We ran GW (G0W0@PBE) on cubic barium stannate and found that its calculated lowest direct bandgap is 2.610 eV. As measured, it has a smallest direct gap of 3.1 eV (cubic perovskite, single crystal, optical transmission).

When zincblende boron phosphide (space group F-43m) is calculated with r2SCAN+D3(BJ), the calculated lowest direct bandgap is 3.613 eV. Measurements on BP (F-43m) find a smallest direct gap of 4.25 eV (film, photo- and electroreflectance).

We ran PBEsol on wurtzite cadmium selenide (space group P6_3mc) (under 1 GPa pressure) and found that its calculated lowest direct bandgap is 0.569 eV. When CdSe (hexagonal, P63mc) at ambient pressure is measured, the band gap is 1.8 eV.

When rubidium platinum carbide (Rb2PtC2) (space group P-3m1) is calculated with AM05, the calculated lowest direct bandgap is 1.084 eV.

When cadmium mercury sulfide (CdHgS2) (space group R3m) is calculated with PBEsol+D3 (remark: doubtful: the gap is so narrow that the bands may be crossed or inverted), the calculated lowest direct bandgap is 0.076 eV.

When wurtzite ZnS (space group P63mc) is calculated with r2SCAN0, the calculated lowest direct bandgap is 4.620 eV. Experimentally, it has a band gap of 3.91 eV (2H, 2 K, gap at Gamma).

When AlBPSb (space group P3m1) (on the lattice of GaBPSb) is calculated with GW (G0W0@PBEsol), the calculated lowest direct bandgap is 1.783 eV.

When stishovite (SiO2) (space group P42/mnm) (+2% uniaxial strain along [100], other dimensions held) is calculated with B3LYP, the calculated lowest direct bandgap is 7.676 eV. When unstrained SiO2 (P42/mnm) is measured, the optical gap is 8.75 eV (single crystal, 290 K, optical absorption threshold).